First-principles data

GdInBr6 (space group No. 5)
functional: r²SCAN+U ΔSCF, scaled to measurement
estimated lowest 4f→5d absorption energy of Ce³⁺: 3.10 eV

Li2SrCaAl6N8 (space group P42/m)
functional: PBEsol ΔSCF, scaled to measurement
estimated lowest 4f→5d absorption energy of Ce³⁺: 2.20 eV

K3Gd3O5NH (space group Cmc21)
functional: r²SCAN+U ΔSCF, scaled to measurement
estimated lowest 4f→5d absorption energy of Ce³⁺: 2.25 eV

Cs2BaSrH6 (space group No. 14)
functional: r²SCAN+U ΔSCF, scaled to measurement
estimated lowest 4f→5d absorption energy of Ce³⁺: 2.34 eV

Ba2LuHfHO5 (space group No. 63)
functional: r²SCAN+U ΔSCF, scaled to measurement
estimated lowest 4f→5d absorption energy of Ce³⁺: 1.90 eV

Ca3SiO5 (space group No. 130)
functional: PBEsol ΔSCF, scaled to measurement
estimated lowest 4f→5d absorption energy of Ce³⁺: 3.11 eV

NaBa2La(CN2)4 (space group P422)
functional: PBEsol ΔSCF, scaled to measurement
estimated lowest 4f→5d absorption energy of Ce³⁺: 2.41 eV

Rb2GdScO4 (space group No. 10)
functional: r²SCAN+U ΔSCF, scaled to measurement
estimated lowest 4f→5d absorption energy of Ce³⁺: 1.97 eV